How well do first-principles methods describe Li2UMo2O10 (P-1)?

Volume
- calculated, DFT (r2SCAN): 15.2 Å³/atom
- measured: 15.17 Å³/atom (diffraction)

Formation energy
- calculated, DFT (r2SCAN): -2.516 eV/atom
- measured: -3456 kJ/mol, or -2.388 eV/atom (formation enthalpy, powder, 298 K, HF solution calorimetry)